DFT results

SnGeHf2O6, 2D sheet, in-plane strain: +1%, biaxial | SCAN (remark: doubtful) | electron affinity χ 2.68 eV
niobium arsenide (NbAs) (No. 109) | MS2 | enthalpy of formation -0.76 eV/atom
Sr2ZrTiO6 (Fm-3m) | WC | calculated band gap 2.36 eV
InAlO3 (Cm) | r²SCAN (remark: doubtful: it includes the strain energy of another functional's geometry) | enthalpy of formation -2.44 eV/atom
Pd6Si2Ge (No. 189) | revTPSS | density of states N(E) averaged over approximately EF ± 0.4 eV 0.201 states/eV per atom
ZrTaC2 (No. 166), +2.4% uniaxial strain parallel to [0001] | PET-OMat-S (machine-learned potential) | mean atomic volume 12.2 Å3/atom
TiNbN2 (No. 123) | GGA-PBE (remark: doubtful) | ⟨vF⟩ 7.620 10⁵ m/s
Nb3Ga2 (No. 127) | PW91 | density of states N(E) averaged over approximately EF ± 0.2 eV 0.405 states/eV per atom
α-ZrSi (Pnma), -0.75% biaxial strain in the (010) plane | GGA-PBE | calculated band gap 0.00 eV; vs expt.: unstrained ZrSi (B27, Pnma): band gap 0 eV (metallic, no gap)
CdZn3Se2Te2 (No. 6), ε_biax = +2.4% in the (001) plane, all other strains zero | r²SCAN (remark: doubtful) | orientationally averaged effective hole mass (harmonic average) 0.495 m0
BiInS3, 2D sheet | MACE-MPA-0 (machine-learned potential) (remark: without LO-TO splitting) | ω_max(Γ) 330 cm-1
zinc-blende cadmium selenide (No. 216) | PBE+D3 | calculated band gap 0.56 eV; vs expt.: band gap 1.7 eV (sphalerite, 300 K, direct)
Mg2Cu3O5 (No. 119), pressure: 12 GPa | PET-OMat-S (machine-learned potential) | mean atomic volume 9.9 Å3/atom
germanium phosphide (GeP), 2D sheet, in-plane strain: +1.5%, biaxial | LDA | min. optical phonon freq. at Γ (imag. as negative) 64.06 cm-1
TiNbO4 (Cmmm), -2.25% uniaxial strain along [100] | PET-MAD-S 1.6 (machine-learned potential) | mean atomic volume 10.9 Å3/atom
LiMg2Ga (No. 225) | LAK | mean atomic volume 18.3 Å3/atom; vs expt.: volume 17.72 Å³/atom (diffraction)
ZrSiC2 (No. 8), pressure: 1.5 GPa | optB86b-vdW (remark: doubtful) | electron effective mass 1.80 m0
MnCo4Ni3 (P-4m2) | GGA-PBE (remark: doubtful: it includes the strain energy of another functional's geometry) | enthalpy of formation -0.01 eV/atom
TiV3Co4Si4 (No. 6) | PET-OMat-S (machine-learned potential) (remark: without LO-TO splitting) | ω_max(Γ) 453 cm-1
magnesium orthogermanate (Mg2GeO4) (No. 164), biaxially strained by -0.5% in the (0001) plane | GGA-PBE | electron effective mass 0.37 m0
NbW3CN3 (No. 8) | GGA-PBE | mean atomic volume 10.5 Å3/atom
ScPb2NbO6 (No. 25), +1% uniaxial strain parallel to [010] | r²SCAN | calculated band gap 2.74 eV; vs expt.: unstrained ScPb2NbO6 (alloy, Pm-3m): band gap 3.2 eV (optical absorption edge)
CaWO4 (I41/a) | PET-OMAD-S (machine-learned potential) | mean atomic volume 12.8 Å3/atom; vs expt.: volume 13.02 Å³/atom (298 K, diffraction)
WMoS4 (No. 187), +1% uniaxial strain parallel to [0001] | GFN1-xTB (tight binding) (remark: doubtful: it relaxed to a cell whose proportions differ from the given one's by over 8%) | min. optical phonon freq. at Γ (imag. as negative) 20.88 cm-1
YNbSi2 (Pmn21) | PET-MAD-S 1.6 (machine-learned potential) | enthalpy of formation -0.73 eV/atom
MgLa2O4 (No. 139) | GGA-PBE | enthalpy of formation -3.03 eV/atom
In2Ga3Sb5 (No. 44), -3.6% strain along the [100] axis, no transverse cell relaxation | r²SCAN | mean nearest-neighbour distance 2.664 Å | shortest Ga–neighbor distance in the first coordination shell 2.635 Å | longest center-to-vertex distance in the Ga coordination polyhedron 2.651 Å
L12 VRh3 | PBEsol+SOC | density of states N(E) averaged over approximately EF ± 0.2 eV 0.592 states/eV per atom | ⟨vF⟩ 4.838 10⁵ m/s
HZO (HfZrO4) (No. 88) | GGA-PBE | mean atomic volume 11.3 Å3/atom
TaVWN3 (No. 38), -2.4% uniaxial strain parallel to [001] | r²SCAN | density of states N(E) averaged over approximately EF ± 0.2 eV 0.397 states/eV per atom | E(ε) − E(0) 10.80 meV per atom | stress along the uniaxial loading direction (positive for tension) -14.57 GPa
titanium dioxide (TiO2) (No. 154), biaxially strained by +0.75% in the (0001) plane | GGA-PBEsol | E(ε) − E(0) 0.370 meV per atom | mean in-plane stress (negative in compression) 0.507 GPa
InSbSeTe2, sheet, on the lattice of BiSbSeTe2 | GGA-PBE | electron effective mass 0.12 m0